Calculated properties

Ga2PSb (R-3m)
functional: PBE
volume: 21 Å³ per atom

Mn6PtNiN2 (P4/mmm, no. 123), (001) plane strained biaxially by +2.4%
functional: LDA
volume: 10 Å³ per atom

GaAlSb2 (Ima2)
functional: PET-OMAD-S (machine-learned potential)
volume: 29 Å³ per atom

SrRuO$_{3}$ (P4/mmm)
functional: PBE
volume: 12 Å³ per atom
experiment: SrRuO3 (Pnma): volume = 12.08 Å³/atom (diffraction)

rock-salt NbN
functional: r2SCAN
volume: 11 Å³ per atom
experiment: volume = 10.57 Å³/atom (diffraction)

PbCdSSe (R3m)
functional: vdW-DF-C09
volume: 24 Å³ per atom

ZnS (P6$_{3}$mc), input structure: variant 1 in space group P63mc
functional: r2SCAN
volume: 20 Å³ per atom
experiment: volume = 19.78 Å³/atom (16-layer polytype, diffraction)

ordered Hg$_{0.25}$Zn$_{0.75}$Te (P3m1), biaxial ε$_{∥}$ = +1.5%, (11-20) plane
functional: r2SCAN
volume: 31 Å³ per atom

ordered SnCd$_{3}$Se$_{2.5}$Te$_{1.5}$ (Pm)
functional: rVV10
volume: 27 Å³ per atom

CoNiAu$_{2}$Sn$_{4}$ (P2/m), biaxial ε$_{∥}$ = +1%, (100) plane
functional: PET-OMat-S (machine-learned potential)
volume: 20 Å³ per atom

Al$_{3}$P$_{2}$As (P3m1), -0.75% uniaxial deformation along [1-100]
functional: GFN1-xTB (tight binding)
volume: 21 Å³ per atom

Sn2CGe (Pmn21)
functional: MACE-MPA-0 (machine-learned potential)
volume: 22 Å³ per atom

CuAu-ordered GaAlAs2 (P-4m2)
functional: GFN1-xTB (tight binding)
volume: 23 Å³ per atom

Ta$_{2}$VN$_{3}$ (P-62m)
functional: MACE-MPA-0 (machine-learned potential)
volume: 11 Å³ per atom

Hf2CN (Cm)
functional: PET-OMat-S (machine-learned potential)
volume: 12 Å³ per atom

Yb$_{2}$RbTlS$_{2}$Se$_{2}$ (R3m), biaxial ε$_{∥}$ = -1.2%, (0001) plane
functional: PBEsol
volume: 26 Å³ per atom

ordered CdS$_{0.25}$Se$_{0.25}$Te$_{0.5}$ (R3m)
functional: MACE-MPA-0 (machine-learned potential)
volume: 32 Å³ per atom

Ag (Im-3m)
functional: r2SCAN+D3(BJ)
volume: 17 Å³ per atom
experiment: Ag (Fm-3m): volume = 17.06 Å³/atom (diffraction)

ZnGeTi$_{2}$O$_{6}$ (R3), biaxial ε$_{∥}$ = -1%, (0001) plane
functional: PBE
volume: 11 Å³ per atom

BN (P-6m2), started as P-6m2
functional: GFN1-xTB (tight binding)
volume: 9 Å³ per atom
experiment: BN (F-43m): volume = 5.91 Å³/atom (diffraction)

CaPbHf$_{2}$O$_{6}$ (P4/mmm)
functional: PBEsol
volume: 14 Å³ per atom

SnPbSSe (R3m)
functional: LDA
volume: 25 Å³ per atom

CaNiBi (Pnma)
functional: PBE
volume: 22 Å³ per atom

Cu$_{2}$PBr (P-6m2)
functional: optB88-vdW
volume: 21 Å³ per atom

FeMoSi$_{2}$ (P2$_{1}$), biaxial ε$_{∥}$ = +2%, (001) plane
functional: PBEsol
volume: 13 Å³ per atom

NaAuO (P4/mmm)
functional: PBE
volume: 16 Å³ per atom

SiO2 (I4/mmm), -1% uniaxial strain along [100]
functional: PBEsol
volume: 18 Å³ per atom
experiment: unstrained SiO2 (P3121): volume = 12.58 Å³/atom (diffraction)

Hf3ZrN2 (Cc)
functional: PBE
volume: 16 Å³ per atom

YRu$_{2}$Si$_{2}$ (I4/mmm), at a pressure of 8 GPa
functional: RPBE
volume: 16 Å³ per atom

PtAg$_{2}$Au$_{3}$ (P4mm)
functional: LDA
volume: 16 Å³ per atom

ordered Al$_{0.75}$In$_{0.25}$P$_{0.5}$As$_{0.5}$ (Fmm2)
functional: PET-OMAD-S (machine-learned potential)
volume: 23 Å³ per atom

LiFe$_{6}$Si$_{4}$ (R-3m)
functional: PBE
volume: 12 Å³ per atom